| Compound | Space group | Case | Theory | Result | lab value |
|---|---|---|---|---|---|
| Cd2 S1 Se1 | I4_1/amd, tetragonal | -0.75% (001) biaxial strain | DFT (r2SCAN) | a-axis lattice constant 5.534 Å; c-axis length 11.20 Å; ρ 6.505 g/cm3; average nearest-neighbor distance ⟨d_NN⟩ 2.729 Å; smallest first-neighbour distance of cadmium 2.716 Å; maximum distance from Cd to its first-shell neighbors 2.883 Å | - |
| Hg2Ge2P3As | C2 | - | DFT (PBEsol) | a-axis lattice constant 12.41 Å; unit-cell edge length b 5.734 Å; c-axis length 5.766 Å; ρ 6.499 g/cm3; average nearest-neighbor distance ⟨d_NN⟩ 2.400 Å; β (conventional cell) 117.2 degrees | - |
| Ba2 Cu3 S5 | Cmmm, orthorhombic | +3% (001) biaxial strain | DFT (PBEsol) | a-axis lattice constant 4.720 Å; unit-cell edge length b 24.10 Å; c-axis length 4.216 Å; ρ 4.332 g/cm3; average nearest-neighbor distance ⟨d_NN⟩ 2.439 Å; smallest first-neighbour distance of sulfur 2.217 Å | - |
| B19 TiPt | - | uniaxial strain ∥ [001]: +4.5% | DFT (r2SCAN) | a-axis lattice constant 4.510 Å; unit-cell edge length b 2.755 Å; c-axis length 5.072 Å; ρ 12.81 g/cm3; average nearest-neighbor distance ⟨d_NN⟩ 2.707 Å; smallest first-neighbour distance of titanium 2.707 Å | TiPt (Pmma): a = 4.59 Å (powder, X-ray diffraction, on the paper's own axes) |
| ZrTiCo2Cu2In2 | P-4m2 | +1.6% biaxial strain in the (110) plane | DFT (r2SCAN) | a-axis lattice constant 4.373 Å; c-axis length 6.346 Å; ρ 8.401 g/cm3; average nearest-neighbor distance ⟨d_NN⟩ 2.672 Å; smallest first-neighbour distance of indium 2.641 Å; maximum distance from In to its first-shell neighbors 3.173 Å | - |
| MgZrCo | Cmcm | - | DFT (r2SCAN) | a-axis lattice constant 3.164 Å; unit-cell edge length b 17.38 Å; c-axis length 4.012 Å; ρ 5.253 g/cm3; average nearest-neighbor distance ⟨d_NN⟩ 2.600 Å; smallest first-neighbour distance of magnesium 2.601 Å | - |
| MoRu2Ni | P-6m2 | at 4.5 GPa | DFT (r2SCAN) | a-axis lattice constant 2.703 Å; c-axis length 8.352 Å; ρ 11.21 g/cm3; average nearest-neighbor distance ⟨d_NN⟩ 2.574 Å; smallest first-neighbour distance of ruthenium 2.541 Å; maximum distance from Ru to its first-shell neighbors 2.703 Å | - |
| Y6Zn3AlGa2 | Immm | +1.2% uniaxial strain along [001] | DFT (r2SCAN) | a-axis lattice constant 5.045 Å; unit-cell edge length b 7.115 Å; c-axis length 15.34 Å; ρ 5.406 g/cm3; average nearest-neighbor distance ⟨d_NN⟩ 3.075 Å; smallest first-neighbour distance of zinc 3.061 Å | - |
| Mg3Hf3NiPd5 | Cmm2 | at 8 GPa | DFT (r2SCAN) | a-axis lattice constant 4.499 Å; unit-cell edge length b 13.51 Å; ρ 10.36 g/cm3; average nearest-neighbor distance ⟨d_NN⟩ 2.687 Å; smallest first-neighbour distance of magnesium 2.701 Å; ΔV/V_0 -6.074 % | - |
| Ba1 Ca1 Sb1 | I4/mmm, tetragonal | - | DFT (r2SCAN) | a-axis lattice constant 5.011 Å; c-axis length 18.09 Å; ρ 4.376 g/cm3; average nearest-neighbor distance ⟨d_NN⟩ 3.463 Å; mean nearest-neighbour (NN) distance of barium for a coordination number of 13 4.022 Å | - |
| Cu1 Ni1 Ru1 Ta1 | Pmmm, orthorhombic | -0.8% (001) biaxial strain | DFT (r2SCAN) | a-axis lattice constant 3.473 Å; unit-cell edge length b 3.759 Å; c-axis length 4.005 Å; ρ 12.84 g/cm3; average nearest-neighbor distance ⟨d_NN⟩ 2.559 Å; smallest first-neighbour distance of copper 2.559 Å | - |
| Al1 In1 P2 | Pmm2, orthorhombic | - | DFT (r2SCAN) | a-axis lattice constant 4.018 Å; unit-cell edge length b 4.018 Å; c-axis length 17.09 Å; ρ 3.679 g/cm3; average nearest-neighbor distance ⟨d_NN⟩ 2.438 Å | - |
| Cl5 Nb1 Rb2 Se1 | I4mm, tetragonal | external pressure of 4 GPa | DFT (r2SCAN) | a-axis lattice constant 6.809 Å; c-axis length 9.716 Å; ρ 3.835 g/cm3; average nearest-neighbor distance ⟨d_NN⟩ 2.620 Å; smallest first-neighbour distance of chlorine 2.397 Å; maximum distance from Cl to its first-shell neighbors 2.570 Å | - |
| K2TlInCl8 | I-4 | at 3 GPa | DFT (r2SCAN) | a-axis lattice constant 6.673 Å; c-axis length 14.35 Å; ρ 3.540 g/cm3; average nearest-neighbor distance ⟨d_NN⟩ 2.514 Å; smallest first-neighbour distance of indium 2.377 Å; maximum distance from In to its first-shell neighbors 2.377 Å | - |
| NaLiAu2Pb2Te4 | P2 | -2% uniaxial strain along [100] | hybrid DFT (HSE06) | a-axis lattice constant 7.641 Å; unit-cell edge length b 5.006 Å; c-axis length 8.245 Å; ρ 7.202 g/cm3; average nearest-neighbor distance ⟨d_NN⟩ 2.788 Å; smallest first-neighbour distance of tellurium 2.586 Å | - |
| BaSr3Mg2As4 | Cm | - | DFT (r2SCAN) | a-axis lattice constant 16.71 Å; unit-cell edge length b 4.468 Å; c-axis length 8.010 Å; ρ 4.156 g/cm3; average nearest-neighbor distance ⟨d_NN⟩ 2.869 Å; β (conventional cell) 90.72 degrees | - |
| Cu3Sc3SiSe8 | P-4 | - | hybrid DFT (HSE06) | a-axis lattice constant 5.811 Å; c-axis length 11.14 Å; ρ 4.351 g/cm3; average nearest-neighbor distance ⟨d_NN⟩ 2.428 Å; smallest first-neighbour distance of copper 2.457 Å; maximum distance from Cu to its first-shell neighbors 2.491 Å | - |
| In3 La1 Pt1 | I4mm, tetragonal | +1% (001) biaxial strain | DFT (r2SCAN) | a-axis lattice constant 4.571 Å; c-axis length 11.90 Å; ρ 9.061 g/cm3; average nearest-neighbor distance ⟨d_NN⟩ 2.812 Å; smallest first-neighbour distance of indium 2.602 Å; maximum distance from In to its first-shell neighbors 3.232 Å | - |
| MgCu2GeTe4 | I-42m | - | DFT (r2SCAN) | a-axis lattice constant 6.167 Å; c-axis length 11.96 Å; ρ 5.359 g/cm3; average nearest-neighbor distance ⟨d_NN⟩ 2.611 Å; smallest first-neighbour distance of germanium 2.637 Å; maximum distance from Ge to its first-shell neighbors 2.637 Å | - |
| La1 Nb1 O8 Si2 | I-4m2, tetragonal | - | DFT (r2SCAN) | a-axis lattice constant 6.897 Å; c-axis length 5.990 Å; ρ 4.848 g/cm3; average nearest-neighbor distance ⟨d_NN⟩ 1.740 Å | - |
| hexagonal ZnTe | P6_3mc, hexagonal | +2% (11-20) biaxial strain | hybrid DFT (HSE06) | a-axis lattice constant 4.387 Å; c-axis length 7.274 Å; ρ 5.375 g/cm3; average nearest-neighbor distance ⟨d_NN⟩ 2.674 Å; smallest first-neighbour distance of zinc 2.674 Å; maximum distance from Zn to its first-shell neighbors 2.704 Å | unstrained ZnTe (F-43m): density 5.7 g/cm³ (300 K); unstrained ZnTe (wurtzite, P63mc): a = 4.31, c = 7.09 Å (298 K) |
| Cs2LaBiSe4 | P2/m | - | DFT (r2SCAN) | a-axis lattice constant 7.645 Å; unit-cell edge length b 4.421 Å; c-axis length 8.759 Å; ρ 5.451 g/cm3; average nearest-neighbor distance ⟨d_NN⟩ 3.157 Å; β (conventional cell) 106.9 degrees | - |
| Cl6 Cs2 Cu1 Pd1 | I4/mmm, tetragonal | - | DFT (r2SCAN) | a-axis lattice constant 7.138 Å; c-axis length 10.08 Å; ρ 4.194 g/cm3; average nearest-neighbor distance ⟨d_NN⟩ 2.569 Å; mean nearest-neighbour (NN) distance of cesium for a coordination number of 12 3.573 Å | - |
| Au1 O8 Rb1 Se2 | P-1, triclinic | - | DFT (r2SCAN) | a-axis lattice constant 4.341 Å; unit-cell edge length b 5.238 Å; c-axis length 9.198 Å; ρ 4.864 g/cm3; average nearest-neighbor distance ⟨d_NN⟩ 1.788 Å | - |
| RbK2LaBr6 | R3 | -0.5% biaxial strain in the (0001) plane | DFT (r2SCAN) | a-axis lattice constant 8.176 Å; c-axis length 21.58 Å; ρ 3.118 g/cm3; average nearest-neighbor distance ⟨d_NN⟩ 3.059 Å; smallest first-neighbour distance of rubidium 3.355 Å; maximum distance from Rb to its first-shell neighbors 3.494 Å | - |
| IrPdO4 | Cmmm | +1.5% biaxial strain in the (001) plane | DFT (r2SCAN) | a-axis lattice constant 6.455 Å; unit-cell edge length b 6.471 Å; c-axis length 3.150 Å; ρ 9.153 g/cm3; average nearest-neighbor distance ⟨d_NN⟩ 1.962 Å; smallest first-neighbour distance of palladium 2.013 Å | - |
| Mg3Sb2 | P-3m1 | +1% uniaxial strain along [0001] | DFT (r2SCAN) | a-axis lattice constant 4.559 Å; c-axis length 7.317 Å; ρ 3.989 g/cm3; average nearest-neighbor distance ⟨d_NN⟩ 2.881 Å; smallest first-neighbour distance of antimony 2.821 Å; maximum distance from Sb to its first-shell neighbors 3.120 Å | Mg3Sb2 (trigonal A-type rare earth oxide structure, P-3m1): a = 4.56, c = 7.229 Å (powder XRD); unstrained Mg3Sb2 (P-3m1): density 4.088 g/cm³ (298 K) |
| Al1 Ga1 P2 | P2_1/m, monoclinic | - | DFT (r2SCAN) | a-axis lattice constant 6.670 Å; unit-cell edge length b 3.853 Å; c-axis length 6.822 Å; ρ 3.178 g/cm3; average nearest-neighbor distance ⟨d_NN⟩ 2.300 Å; β (conventional cell) 109.0 degrees | - |
| Ba1 Pd1 Sb2 | Cmcm, orthorhombic | - | DFT (PBEsol) | a-axis lattice constant 4.861 Å; unit-cell edge length b 18.45 Å; c-axis length 4.889 Å; ρ 7.381 g/cm3; average nearest-neighbor distance ⟨d_NN⟩ 2.891 Å | a = 4.877, b = 18.583, c = 4.889 Å (X-ray diffraction, on the paper's own axes) |
| orthorhombic tridymite (SiO2) | C222_1, orthorhombic | uniaxial strain ∥ [001]: -1% | hybrid DFT (HSE06) | a-axis lattice constant 5.008 Å; unit-cell edge length b 8.883 Å; c-axis length 8.264 Å; ρ 2.171 g/cm3; average nearest-neighbor distance ⟨d_NN⟩ 1.605 Å; smallest first-neighbour distance of oxygen 1.600 Å | SiO2 (C2221): a = 5.034, b = 8.755, c = 8.212 Å (diffraction, on the paper's own axes); unstrained SiO2 (α-tridymite, C2221): density 2.26 g/cm³ (natural mineral) |
| Mg1 O1 | R3m, rhombohedral | - | DFT (r2SCAN) | a-axis lattice constant 3.247 Å; c-axis length 31.18 Å; ρ 2.821 g/cm3; average nearest-neighbor distance ⟨d_NN⟩ 1.973 Å | Mg1 O1 (periclase, Fm-3m): density 3583 kg/m³ |
| As2 K3 Na2 Rb1 | P3m1, trigonal | uniaxial strain ∥ [11-20]: -3% | hybrid DFT (HSE06) | a-axis lattice constant 5.359 Å; c-axis length 10.89 Å; ρ 2.493 g/cm3; average nearest-neighbor distance ⟨d_NN⟩ 3.264 Å; smallest first-neighbour distance of arsenic 3.021 Å; maximum distance from As to its first-shell neighbors 3.149 Å | - |